First-principles data

crystal & symmetry & system & measured & method & remark & result \\
\hline
MgGe$_2$O$_3$ & P4mm & - & - & SevenNet-l3i5 (machine-learned potential) & doubtful: it includes the strain energy of another functional's geometry & energy of formation -1.4 eV per atom \\
BaMnO3 & P63mc & +0.75% biaxial strain in the (0001) plane & - & MACE-MPA-0 (machine-learned potential) & - & energy relative to the unstrained cell 0.924 meV/atom; mean in-plane stress, positive in tension 1.326 GPa \\
CsCa4AsO3 & P-6m2 & - & - & revTPSS & - & mean electron mass 0.38 electron masses \\
rock-salt rubidium bromide & Fm$\bar{3}$m & - & volume = 40.65 Å³/atom (diffraction) & PET-OMAD-S (machine-learned potential) & - & volume 40 Å³ per atom \\
hafnium oxysulfide (HfOS) & P2$_1$3 & - & - & r²SCAN & - & bulk modulus 151 GPa \\
TaNb$_2$P$_3$ & Cm & 50% unlike-species pairs, Cm ordering & - & GGA-PBE & doubtful: it includes the strain energy of another functional's geometry & energy of formation -1.0 eV per atom \\
rhombohedral lanthanum aluminum oxide & - & P = 9 GPa & LaAlO3 (perovskite, R-3c) at ambient pressure: band gap = 5.6 eV & GW (G₀W₀@PBE) & - & theoretical smallest direct gap 5.453 eV \\
ordered Sn$_{0.5}$Ge$_{0.5}$O$_2$ & Cmmm & - & - & WC & - & volume 11 Å³ per atom \\
ordered GaAs$_{0.75}$P$_{0.25}$ & P$\bar{4}$3m & - & - & PBE+D3(BJ) & - & volume 22 Å³ per atom \\
ordered Ge$_{1.5}$Si$_{1.5}$N$_4$ & Pm & -1.5% axial strain in the [100] direction & - & HSE06@PBE & - & theoretical smallest direct gap 4.702 eV \\
Cu$_2$ZnZrSe$_4$ & I$\bar{4}$2m & - & - & PET-MAD-S 1.6 (machine-learned potential) & - & elastic constant C44 18.07 GPa; Poisson's ratio (Hill average) 0.407 \\
vanadium monocarbide (VC) & Fm$\bar{3}$m & lattice parameters set to TiC values & - & GGA-PBE & - & density of states within about 0.2 eV of the Fermi level 0.691 states/eV per atom; mean Fermi velocity 3.985 10⁵ m/s \\
P$_2$TeO$_8$ & Pnnm & relaxed from the Pnnm structure & - & HSE06@PBE & - & theoretical smallest direct gap 1.589 eV \\
Cd2ZrTiO4S2 & I4mm & - & - & MACE-MPA-0 (machine-learned potential) & - & volume 17 Å³ per atom \\
indium monoiodide (InI) & - & sheet, strained -1.6% along both in-plane axes & - & GGA-PBEsol & - & hole mass (harmonic mean over directions) 0.241 m_e; energy relative to the unstrained cell 3.311 meV/atom; mean in-plane stress, positive in tension -0.461 N/m \\
ordered Hf$_{0.25}$Ti$_{0.75}$Si & Pmn2$_1$ & 40% unlike-species pairs, Pmn21 ordering & - & LAK & - & density of states within about 0.4 eV of the Fermi level 0.337 states/eV per atom \\
Ti2SiGe & Pmma & -1% biaxial strain in the (010) plane & - & SCAN & - & volume 17 Å³ per atom \\
PbSc$_2$ZrO$_6$ & P4/mmm & - & - & GGA-PBEsol & - & lowest optical phonon at the zone centre (negative if imaginary) -292.4 cm⁻¹ \\
Ba$_3$Ti$_2$SnO$_9$ & P4/mmm & - & - & r²SCAN & - & theoretical smallest direct gap 2.294 eV \\
marcasite-type FeP2 & Pnnm & - & - & GGA-PBEsol & - & elastic Debye temperature 796.7 K \\
ReWS$_4$ & P$\bar{6}$m2 & - & - & GGA-PBE & - & density of states within about 0.2 eV of the Fermi level 0.594 states/eV per atom \\
BiSb$_3$SeTe$_5$ & Cm & - & - & MACE-MPA-0+D3(BJ) (machine-learned potential) & - & energy of formation -0.1 eV per atom \\
MoSTe & P$\bar{3}$m1 & - & - & rev-vdW-DF2 & doubtful: the gap is so narrow that the bands may be crossed or inverted & theoretical band gap 0.1 eV \\
ordered GeTe$_{0.5}$S$_{0.5}$ & P4/mmm & - & - & GGA-PBE & - & energy of formation -0.1 eV per atom \\